Calculations on La4Ru (I41/amd) with DFT (r2SCAN) yield a heat of formation of -0.24 eV per atom.
With optB86b-vdW, we obtain for As4 Ge1 Se7 (No. 164) a heat of formation of -0.14 eV per atom.
With DFT (r2SCAN), we obtain for N3 U1 Zr2 (No. 164) a heat of formation of -1.84 eV per atom.
With DFT (r2SCAN), we obtain for Cd4MnTe5 (I-4) a heat of formation of -0.57 eV per atom.
With DFT (r2SCAN), we obtain for Au2 Y3 (No. 127) a heat of formation of -0.76 eV per atom.
With DFT (r2SCAN), we obtain for Al10 Fe2 U1 (No. 63) a heat of formation of -0.25 eV per atom.
Calculations on Co2AlGe (Fm-3m) with DFT (r2SCAN) yield a heat of formation of -0.27 eV per atom.
With hybrid DFT (HSE06), we obtain for As1 Cu1 Ge1 S1 (No. 9) a heat of formation of -0.20 eV per atom.
Calculations on Ga3 Ir1 (No. 194) with DFT (r2SCAN) yield a heat of formation of -0.29 eV per atom. As measured, Ga3 Ir1 (P42/mnm) has a formation enthalpy of -165 kJ/mol, or -0.427 eV/atom (298 K, direct synthesis calorimetry).
With r2SCAN+rVV10, we obtain for BiWO4 (Cmcm) a heat of formation of -1.96 eV per atom.
With HSEsol, we obtain for Be16 Ca1 Te32 Zn15 (No. 119) a heat of formation of -0.53 eV per atom.
Calculations on ZrMo2O8 (P-3m1) with optB86b-vdW yield a heat of formation of -2.47 eV per atom.
Calculations on In4 Li1 Mg5 (No. 2) with DFT (r2SCAN) yield a heat of formation of -0.16 eV per atom.
With r2SCAN+rVV10, we obtain for As1 In1 S1 (No. 11) a heat of formation of -0.46 eV per atom.
With DFT (r2SCAN), we obtain for Co3 Mn1 Sc1 Zr1 (No. 160) a heat of formation of -0.26 eV per atom.
With r2SCAN+rVV10, we obtain for NaInCl4 (C2/m) a heat of formation of -1.68 eV per atom.
Calculations on Ba1 Cu1 Se3 Y1 (No. 63) with r2SCAN+rVV10 yield a heat of formation of -1.86 eV per atom.
Calculations on Cu1 Te3 Y4 (No. 63) with DFT (r2SCAN) yield a heat of formation of -1.20 eV per atom.
Calculations on Cd2 In1 Li1 Te4 (No. 121) with HSE06+D3 yield a heat of formation of -0.59 eV per atom.
With DFT (r2SCAN), we obtain for BaSc2F8 (C2/m) a heat of formation of -4.25 eV per atom.
Calculations on Ac1 Ni2 (No. 227) with DFT (r2SCAN) yield a heat of formation of -0.07 eV per atom.
Calculations on Cd1 Mg1 O4 Zn2 (No. 121) with DFT (r2SCAN) yield a heat of formation of -1.80 eV per atom.
Calculations on Hf1 Te2 (No. 164) with vdW-DF-cx yield a heat of formation of -0.81 eV per atom.
With DFT (r2SCAN), we obtain for O5 Si1 Sn3 (No. 9) (non-spin-polarized) a heat of formation of -1.85 eV per atom.
With r2SCAN+rVV10, we obtain for TlCuHfSe3 (Pnma) a heat of formation of -0.99 eV per atom.
Calculations on Ag1 Pb4 Rb3 (No. 59) with DFT (r2SCAN) yield a heat of formation of -0.30 eV per atom.
With DFT (r2SCAN), we obtain for Ti3 W13 (No. 221) a heat of formation of -0.06 eV per atom.
Calculations on As1 S1 Si1 (No. 2) with DFT (r2SCAN) yield a heat of formation of -0.37 eV per atom.
Calculations on rhombohedral PrAlO3 with r2SCAN+rVV10 yield a heat of formation of -3.63 eV per atom.
With r2SCAN+rVV10, we obtain for Cd1 Mg3 S4 (No. 215) a heat of formation of -1.43 eV per atom.
Calculations on I6 Mn1 Sn2 (No. 162) with r2SCAN+U+rVV10 yield a heat of formation of -0.62 eV per atom.
Calculations on B2 ScAg (Pm-3m) (no spin) with DFT (r2SCAN) yield a heat of formation of -0.27 eV per atom. Experiment gives ScAg (Pm-3m) a formation enthalpy of -52.5 kJ/mol.